Calculated properties

A substitutional palladium impurity at the titanium site (6-fold site) in ε-titanium monoxide (sublattice concentration 1/18) was studied in GFN1-xTB (tight binding), where its density of states within about 0.4 eV of the Fermi energy equals 1.387 states/eV per atom. HKPd (Cmcm) was studied in MACE-MPA-0 (machine-learned potential), where its volume per atom equals 23 Å3/atom. Within HSE12s, a (10-10)-oriented film of dihafnium silicide (~12 Å thick, outermost Hf replaced by Ta) is found to have a work function φ of 4.2 eV. RhTiZn (P-3m1) was studied in r2SCAN+D3(BJ)-ATM, where its density of states within about 0.4 eV of the Fermi energy equals 0.522 states/eV per atom. Within PBEsol, Ni3Ru4 (C2/m) is found to have a density of states within about 0.2 eV of the Fermi energy of 1.100 states/eV per atom, a G_H of 153.3 GPa, an E_VRH of 392.1 GPa, a VRH Poisson's ratio of 0.278, a polycrystalline longitudinal sound velocity of 6.637 km s⁻¹ and a transverse sound velocity v_t of the polycrystalline aggregate of 3.678 km s⁻¹. A neutral missing selenium atom in ordered WS1.5Se0.5 (Imm2) (pure-element reservoirs, 24-atom supercell) was studied in rev-vdW-DF2 (remark: doubtful: it includes the strain energy of another functional's geometry), where its E_form equals 2.8 eV. A neutral missing scandium atom in L12 scandium trialuminide (32 atoms per supercell) was studied in r2SCAN, where its average displacement of first-nearest-neighbor atoms away from the defect site equals -0.068 Å and its maximum host-atom displacement equals 0.068 Å. Ru substituting for Fe (site 3 of 3) in MnFe3B4 (Pmm2) (1 in 12) was studied in PBEsol, where its substitution energy equals 0.7 eV. Within rev-vdW-DF2, MoWCo4Ni2 (Cmmm) is found to have a volume per atom of 11 Å3/atom. Sb substituting for Te (site 1 of 2) in MgCu2SiSTe3 (Cm) (1 in 12) was studied in PET-OMat-S (machine-learned potential), where its substitution energy equals 1.0 eV. Within HSE06, a substitutional hafnium impurity at the tantalum site (site 1 of 3) in C2N3Nb2Ta3 (P3m1) (sublattice concentration 1/12) is found to have a density of states within about 0.4 eV of the Fermi energy of 0.358 states/eV per atom. The (001) surface of LiAlH4 (I41/a) (5.2 Å film) was studied in HSE06, where its valence band maximum below the vacuum level equals 7.2 eV. Within MACE-MPA-0 (machine-learned potential), Nb24Te7Br (R3) (close pair) is found to have an energy change ΔE on forming the pair from isolated defects of -0.382 eV. Within GAM, a neutral missing aluminum atom in AlN6W5 (P3m1) (pure-element reservoirs, 48-atom supercell) (remark: doubtful: it includes the strain energy of another functional's geometry) is found to have an E_form of 2.6 eV. Co2Pt2Ni3 (P-1) was studied in PBEsol, where its lattice parameter a equals 3.593 Å, its lattice parameter b equals 4.432 Å, its cell length c equals 5.771 Å, its crystal density equals 13.67 g/cm3, its average nearest-neighbor distance equals 2.522 Å and its mean bond length at the Pt site for 12-fold coordination equals 2.567 Å. Within PBEsol, D03 Fe3Ga is found to have a lattice parameter a of 5.667 Å. In the lab, Fe3Ga (Fm-3m) shows a = 5.812 Å. W2Mo2Ni (P1) was studied in r2SCAN, where its volume per atom equals 15 Å3/atom. Nb8As3P5 (Amm2) was studied in r2SCAN, where its lattice parameter a equals 3.377 Å, its lattice parameter b equals 6.774 Å and its cell length c equals 23.19 Å. A substitutional silver impurity at the copper site (site 1 of 3) in Ca3Cu4 (R-3) (sublattice concentration 1/16) was studied in WC, where its density of states within about 0.4 eV of the Fermi energy equals 0.468 states/eV per atom. Within HSE06, Ca2Bi2Te3SeBr2 (Cm) is found to have a calculated E_gap of 2.0 eV. Within HSE06@PBE, the (010) facet of As2Ga3InP2 (Cm) (8.0 Å thin film) is found to have a calculated lowest direct band-gap energy E_dir of 2.107 eV. The (110) facet of F6Fr2LuRb (Fm-3m) (13.6 Å thin film) was studied in HISS, where its valence band maximum below the vacuum level equals 9.2 eV. Within PBEsol, a neutral missing cobalt atom in Co2MnSi (P4/mmm) (32 atoms per supercell) (remark: doubtful: the average over energy may be far from the value at the Fermi level itself, and can even change the other way) is found to have a spin polarization near E_F of 58.02 %. Within optB88-vdW, the (111) facet of RhSr2 (Fm-3m) (8.3 Å thin film) (remark: doubtful: it includes the strain energy of another functional's geometry) is found to have a surface energy of 0.7 J/m2.